DFT results

In the lab, CaO (NaCl structure, Fm-3m) at ambient pressure shows a smallest direct gap of 6.88 eV (2 K, at X). PBE0@PBE gives rock salt CaO (Fm-3m, No. 225) (at 16 GPa) a calculated min. direct gap of 6.662 eV.

PBE0 gives zircon-type LuAsO4 a calculated min. direct gap of 6.393 eV.

When unstrained SrCl2 (Fm-3m) is measured, the band gap is 7.5 eV. DFT (PBEsol) gives fluorite-type SrCl2 (Fm-3m, No. 225) (-3% uniaxial strain along [111]) a calculated min. direct gap of 5.343 eV.

PBE+D3 gives antifluorite Li2Se (Fm-3m) a calculated min. direct gap of 3.529 eV.

HSE06@PBE predicts that BGaP2 (P-4m2, No. 115) has a calculated min. direct gap of 1.423 eV.

LAK gives BaAgSF (P4/nmm, No. 129) a calculated min. direct gap of 2.065 eV.

Experimentally, unstrained AlP (F-43m) has a smallest direct gap of 3.6 eV (298 K, at zone centre). SCAN gives AlP (F-43m) (on the lattice of AlAs) a calculated min. direct gap of 2.934 eV.

When unstrained K2PdBr4 (P4/mmm) is measured, the optical gap is 1.82 eV (single crystal, 8 K, optical absorption). PBE0@PBE predicts that K2PdBr4 (P4/mmm) (on the lattice of K2PdCl4) has a calculated min. direct gap of 3.086 eV.

GW (G0W0@PBE) predicts that InAl2PAs2 (P3m1, No. 156) has a calculated min. direct gap of 1.699 eV.

DFT (PBE) gives Y2ScInN4 (R-3m, No. 166) a calculated min. direct gap of 1.493 eV.

In the lab, BN (hexagonal (h-BN), P63/mmc) shows a smallest direct gap of 6.45 eV (film, doped, 300 K, photocurrent excitation spectroscopy). GW (G0W0@PBEsol) predicts that c-BN (+2% biaxial strain in the (111) plane) has a calculated min. direct gap of 10.60 eV.

DFT (PBEsol) gives Cs3Bi (Fm-3m, No. 225) a calculated min. direct gap of 0.824 eV.

In the lab, unstrained SrSe (Fm-3m) shows a smallest direct gap of 4.47 eV (single crystal, optical spectra). WC gives rock salt SrSe (+1.5% uniaxial strain along [001]) a calculated min. direct gap of 2.628 eV.

rev-vdW-DF2 predicts that Na2Te (Fm-3m, No. 225) has a calculated min. direct gap of 2.025 eV.

Experimentally, B (amorphous) has a smallest direct gap of 1.38 eV (film, from spectral dependence of imaginary permittivity, optical constants). DFT (PBE) gives α-rhombohedral B a calculated min. direct gap of 1.756 eV.

Measurements on AgGaTe2 (I-42d) find a band gap of 1.32 eV (chalcopyrite, 298 K, direct). HSE06@PBE gives AgGaTe2 (I-42d, No. 122) a calculated min. direct gap of 1.101 eV.

HSE06@PBE gives Li2O (Fm-3m, No. 225) (at 6 GPa) a calculated min. direct gap of 7.616 eV.

HSE06 hybrid DFT predicts that zinc-blende BeS (F-43m) (at 3 GPa) has a calculated min. direct gap of 6.850 eV.

When unstrained InP (sphalerite, F-43m) is measured, the band gap is 1.3 eV. rev-vdW-DF2 gives zinc-blende InP (F-43m) (+3% uniaxial strain along [001]) a calculated min. direct gap of 0.197 eV.

HSE06 hybrid DFT gives TiSiO4 (I-4m2) (+2.4% uniaxial strain along [110], other dimensions held) a calculated min. direct gap of 3.839 eV.

HSE06@PBE predicts that fluorite-type HgF2 (-1.6% uniaxial strain along [111]) has a calculated min. direct gap of 2.897 eV.

DFT (PBEsol) predicts that KCdAs (P4/nmm, No. 129) has a calculated min. direct gap of 0.194 eV.

Experimentally, unstrained SiO2 (P42/mnm) has an optical gap of 8.75 eV (single crystal, 290 K, optical absorption threshold). HSE06@PBE predicts that low quartz (SiO2) (+0.5% biaxial strain in the (0001) plane) has a calculated min. direct gap of 7.949 eV.

DFT (PBE) gives cristobalite-type BPO4 (I-4) (+3% biaxial strain in the (100) plane) a calculated min. direct gap of 7.147 eV.

HSE06@PBE predicts that LiH (Fm-3m) has a calculated min. direct gap of 3.977 eV.

GW (G0W0@PBE) predicts that antifluorite Be2C (-0.8% uniaxial strain along [111]) has a calculated min. direct gap of 5.244 eV.

Experiment gives NaCl (Fm-3m) at ambient pressure a band gap of 8.5 eV. GW (G0W0@PBE) gives B1 NaCl (at 4 GPa) a calculated min. direct gap of 8.556 eV.

GW (G0W0@PBE) gives Ge5Si (P3m1) (remark: doubtful: the step to a band edge, which was taken from another method's bands, may not hold here) a calculated min. direct gap of 0.982 eV.

As measured, unstrained CdTe (zinc blende, F-43m) has a band gap of 1.5 eV. HSE06@PBE gives zinc blende CdTe (-2% biaxial strain in the (001) plane) a calculated min. direct gap of 1.443 eV.

HSE06 hybrid DFT predicts that tetragonal PbTiO3 (P4mm) has a calculated min. direct gap of 3.684 eV.

HSE06@PBE predicts that GaBAsSb (R3m) (+0.8% biaxial strain in the (0001) plane) has a calculated min. direct gap of 1.368 eV.

DFT (PBEsol) predicts that RbN3 (P4/mmm, No. 123) (-1.5% biaxial strain in the (100) plane) has a calculated min. direct gap of 3.688 eV.